When hafnium lead oxide (Hf3PbO8) (Immm) is calculated with PBEsol, the wavenumber of the lowest-lying optical phonon at the Brillouin zone centre (negative if imaginary) is 53.59 1/cm, the average ε∞ is 5.334 and the n∞ (orientational average) is 2.309. We ran HISS on silver germanide (Ag5Ge) (C2/m) and found that its electronic DOS in a window of about ±0.2 eV centered on the Fermi energy is 0.236 states/eV per atom. We ran AM05 on zirconium germanate (Cmmm) (-0.8% biaxial strain in the (010) plane) and found that its total energy per atom referenced to zero strain is 3.079 meV atom⁻¹ and its mean biaxial stress (tension positive) is -5.374 GPa. We ran HISS on BaMgAg2Al intermetallic (I-4m2) and found that its volume is 25.7 Å3/atom. We ran optB88-vdW on CsScCdF6 (P312) and found that its ΔHf is -3.49 eV atom⁻¹. When Ti3Au intermetallic (P4/mmm) (+1% biaxial strain in the (001) plane) is calculated with PBEsol, the wavenumber of the lowest-lying optical phonon at the Brillouin zone centre (negative if imaginary) is 105.0 1/cm. When potassium lithium mercury sulfide (KLiHgS2) (I-4m2) is calculated with PET-MAD-S 1.6 (machine-learned potential) (remark: without LO-TO splitting), the top zone-centre optical mode is 306 1/cm. When AlIn3NP3 (Cm) (+1.2% shear strain between [100] and [010]) is calculated with r2SCAN, the wavenumber of the lowest-lying optical phonon at the Brillouin zone centre (negative if imaginary) is 57.30 1/cm. We ran MS1 on vanadium(III) oxychloride (Pmmn) and found that its theoretical E_gap is 0.84 eV. As measured, it has a band gap of 2.0 eV. When BaPtZnIn intermetallic (R3m) is calculated with r2SCAN, the ρ0λ within the basal plane is 18.70 10⁻¹⁶ Ω m² and the ρλ along the c-axis is 74.07 10⁻¹⁶ Ω m². When MgScCu (Cmcm) is calculated with HISS, the theoretical E_gap is 0.00 eV. We ran LDA on 6H-silicon carbide (P63mc) (remark: without LO-TO splitting) and found that its top zone-centre optical mode is 957 1/cm. Experiment gives SiC (3-layer polytype, F-43m) a highest zone-centre phonon of 795 cm⁻¹ (Raman). We ran MVS on gold tin bismuth antimonide (Au3Sn6BiSb2) (C2/m) (-0.75% uniaxial strain along [001]) and found that its electronic DOS in a window of about ±0.4 eV centered on the Fermi energy is 0.408 states/eV per atom. When AgS3Sb (Cmcm) is calculated with MACE-MPA-0 (machine-learned potential), the ΔHf is -0.02 eV atom⁻¹. When rubidium iridium selenide (RbIrSe2) (R-3m) is calculated with rSCAN, the theoretical min. direct gap is 1.395 eV. We ran PBEsol on magnesium cadmium zinc oxide (Mg2CdZn2O5) (R-3m) (+1.5% uniaxial strain along [1-100]) (remark: without LO-TO splitting) and found that its top zone-centre optical mode is 595 1/cm.